Calculated properties

## Al$_{6}$CuRu$_{5}$ in Immm
r2SCAN results
shear modulus: 115 GPa
Young's modulus: 290 GPa
Poisson ratio: 0.26
density: 7.66 g/cm³
hydrostatic bulk modulus: 204 GPa
universal anisotropy index: 0.07

## Sb2OSeS in C2/m
r2SCAN+rVV10 results
shear modulus: 20.5 GPa
Young's modulus: 50.1 GPa
Poisson ratio: 0.22
density: 5.39 g/cm³
hydrostatic bulk modulus: 26.8 GPa
universal anisotropy index: 2.7

## ZrNb3C4 in Cmmm
r2SCAN results
shear modulus: 206 GPa
Young's modulus: 500 GPa
Poisson ratio: 0.21
density: 7.45 g/cm³
hydrostatic bulk modulus: 291 GPa
universal anisotropy index: 0.14

## Mo$_{2}$Sc$_{5}$C$_{7}$ in Cmmm
r2SCAN results
shear modulus: 101 GPa
Young's modulus: 255 GPa
Poisson ratio: 0.26
density: 4.73 g/cm³
hydrostatic bulk modulus: 174 GPa
universal anisotropy index: 0.67

## PdTiZr$_{2}$ in P4/mmm
r2SCAN results
shear modulus: 37.1 GPa
Young's modulus: 101 GPa
Poisson ratio: 0.36
density: 7.22 g/cm³
hydrostatic bulk modulus: 116 GPa
universal anisotropy index: 0.58

## HfTiO4 in Cmmm
r2SCAN results
shear modulus: 114 GPa
Young's modulus: 294 GPa
Poisson ratio: 0.29
density: 7.01 g/cm³
hydrostatic bulk modulus: 229 GPa
universal anisotropy index: 1.7
experimental value: HfTiO4 (Pbcn): density 7.21 g/cm³; HfTiO4 (columbite-type (alpha-PbO2), disordered cations, Pbcn): bulk modulus 147 GPa (ceramic, 300 K, high-pressure x-ray diffraction)

## Ti$_{2}$CrSe$_{4}$ in C2/m
r2SCAN results
shear modulus: 41.2 GPa
Young's modulus: 102 GPa
Poisson ratio: 0.24
density: 5.41 g/cm³
hydrostatic bulk modulus: 66.1 GPa
universal anisotropy index: 0.14

## Nb$_{3}$IrS$_{6}$ in P6$_{3}$22
r2SCAN results
shear modulus: 80.7 GPa
Young's modulus: 196 GPa
Poisson ratio: 0.22
density: 6.35 g/cm³
hydrostatic bulk modulus: 115 GPa
universal anisotropy index: 0.03